DFT results

| Compound | Symmetry | Case | Theory | Theoretical direct band gap [eV] | experimental value |
|---|---|---|---|---|---|
| La3LuSe6 | Pnnm | on the r2SCAN+rVV10 structure | hybrid DFT (HSE06) | 1.00 | band gap = 1.26 eV (powder, diffuse reflectance) |